First-principles data

evGW0@PBEsol predicts that monoclinic Sn3PbO8 (space group Pm, no. 6) has a calculated band-gap energy of 1.34 eV.
LDA gives a (10-10)-oriented film of HfNbCSn (t ≈ 8 Å, outermost Sn atoms replaced with Al) a work function φ of 3.97 eV.
AM05 gives the (100) surface plane of tetragonal HfCuSiAs (space group P4/nmm, no. 129) (3.6 Å thick film) (remark: doubtful: it includes the strain energy of another functional's geometry) an E_surf of 1.70 J m-2.
mBEEF predicts that CaAu2SiGe (space group Fmm2) (remark: doubtful: it includes the strain energy of another functional's geometry) has an excess enthalpy over a mechanical mixture of I4/mmm CaAu2Ge2 and I4/mmm CaAu2Si2 of 4.535 meV atom⁻¹.
r2SCAN predicts that the (110) surface plane of orthorhombic zinc metavanadate (ZnV2O6) (space group Amm2, no. 38) (5.6 Å thick film) has an ionization energy of 7.84 eV.
HSE06 predicts that tetragonal Cs3TaO4 (space group I-42m, no. 121) has a lattice parameter along the a axis of 6.210 angstrom, a c of 11.57 angstrom, a D_calc of 4.790 g/cm3, an average nearest-neighbor distance of 2.277 angstrom and a minimum atomic pair distance r_min of 1.857 angstrom.
PBEsol predicts that the (11-20) surface plane of wurtzite manganese telluride (space group P63mc, no. 186) (4.4 Å thick film) (remark: not the ground state) has a calculated band-gap energy of 0.42 eV. Measurements on MnTe (P63mc) find a band gap of 2.5 eV (film, 100 nm, Tauc plot from transmittance and reflectance).
r²SCAN+rVV10 predicts that tetragonal Sr3Hf3HO8 (space group I4, no. 79) (large pair separation) (remark: doubtful: the cell's symmetry or starting geometry may have kept it from a lower structure) has an energy of the pair relative to the two isolated defects of -0.286 eV.
BLYP predicts that the (110) surface plane of tetragonal Nb2WCrC2 (space group P4mm, no. 99) (4.4 Å thick film) has a work function φ of 3.70 eV.
r2SCAN gives the v_{Si}⁰ defect (site 1 of 2) in orthorhombic SnSi3C2Ge2 (space group Fmm2, no. 42) (supercell of 32 atoms) (remark: doubtful: the cells may differ in a second way, such as a distortion that only some of them made, so their differences needn't come from the stated change) a density of states N(E) averaged over approximately EF ± 0.4 eV of 0.210 states/eV per atom.
LDA predicts that monoclinic Ta4SbS7 (space group C2/m, no. 12) (short dopant–dopant distance) has a density of states N(E) averaged over approximately EF ± 0.4 eV of 0.589 states/eV per atom.
HSE06 gives BaCaZn (space group P4/mmm) a formation energy from the elements of -0.11 eV per atom.